As measured, MgH2 (P42/mnm) has a volume of 10.27 Å³/atom (diffraction). Calculations on alpha-MgH2 (P42/mnm) with HSE06 yield a V/N of 10.1 Å³/atom.
Measurements on WFeO4 (P2/c) find a volume of 11.31 Å³/atom (diffraction). With BEEF-vdW, we obtain for ferberite (WFeO₄) (P2/c, monoclinic) a V/N of 11.4 Å³/atom.